First-principles data

hexagonal MgY2GeS6 in No. 187, P = 8 GPa by DFT-PBE => density of states within about 0.2 eV of the Fermi level 0.278 states/eV per atom
cubic CoPt in No. 221 by DFT-PBEsol => density of states within about 0.2 eV of the Fermi level 1.680 states/eV per atom, spin polarisation near the Fermi level -82.15 %, largest spin moment on one atom 1.920 μB, energy relative to the P4/mmm structure 194.7 meV/atom; vs expt.: CoPt (P4/mmm): ordered moment 1.7 μB (for Co, on a powder)
rhombohedral ordered InSb0.8As0.2 in No. 160, -1.5% strain applied along the [0001] axis by DFT (LDA) => density of states within about 0.2 eV of the Fermi level 0.039 states/eV per atom
tetragonal CoPdNi in No. 107 by DFT-PBEsol => density of states within about 0.2 eV of the Fermi level 1.102 states/eV per atom, mean Fermi velocity 3.067 10⁵ m/s, spin polarisation near the Fermi level -67.99 %, largest spin moment on one atom 1.954 μB
LiNiO2 in C2/m, +4.5% biaxial strain in the (100) plane, other dimensions held by DFT-PBE => density of states within about 0.2 eV of the Fermi level 0.406 states/eV per atom, mean Fermi velocity 1.554 10⁵ m/s, spin polarisation near the Fermi level 99.87 %, largest spin moment on one atom 0.749 μB
Hf2CSi in Pmmn, at 3 GPa by DFT-PBE => density of states within about 0.2 eV of the Fermi level 0.261 states/eV per atom
tetragonal Hf4VC5 in No. 139 by DFT-PBE => density of states within about 0.2 eV of the Fermi level 0.279 states/eV per atom
monoclinic ordered TiSi0.5Ge0.5 in No. 12, under +1.8% shear between [001] and [010] by DFT-PBEsol => density of states within about 0.2 eV of the Fermi level 0.585 states/eV per atom, mean Fermi velocity 3.689 10⁵ m/s, energy relative to the unstrained cell 0.654 meV/atom, shear stress 0.846 GPa
monoclinic Fe3WSb4 in No. 10 by SCAN => density of states within about 0.2 eV of the Fermi level 0.552 states/eV per atom, spin polarisation near the Fermi level -24.25 %, largest spin moment on one atom 2.425 μB
Si2CGe in P-4m2, -3% uniaxial strain along [100], other dimensions held by GFN1-xTB (tight binding) => density of states within about 0.2 eV of the Fermi level 0.133 states/eV per atom, energy relative to the unstrained cell 10.34 meV/atom, uniaxial stress, positive in tension -6.814 GPa
orthorhombic Pt3Zn3Sn2 in No. 25, +2% strain applied along the [100] axis by DFT-r2SCAN => density of states within about 0.2 eV of the Fermi level 0.271 states/eV per atom, energy relative to the unstrained cell 0.712 meV/atom, uniaxial stress, positive in tension 0.640 GPa
trigonal MoHfP2 in No. 164, +2.4% strain applied along the [11-20] axis by DFT-r2SCAN => density of states within about 0.2 eV of the Fermi level 0.411 states/eV per atom
orthorhombic lead palladium oxide in No. 74, -0.75% strain applied along the [001] axis by DFT-PBEsol (remark: doubtful) => density of states within about 0.2 eV of the Fermi level 0.073 states/eV per atom
rhombohedral Ta3V3GaGe in No. 146, biaxial ε_∥ = -0.75%, (10-10) plane by DFT-PBEsol => density of states within about 0.2 eV of the Fermi level 1.438 states/eV per atom, energy relative to the unstrained cell 0.765 meV/atom, mean in-plane stress, positive in tension -1.639 GPa
hexagonal SnReSe4 in No. 187 by rev-vdW-DF2 => density of states within about 0.2 eV of the Fermi level 0.571 states/eV per atom
TiSi in Cmmm by DFT (LDA) => density of states within about 0.2 eV of the Fermi level 0.544 states/eV per atom, mean Fermi velocity 4.542 10⁵ m/s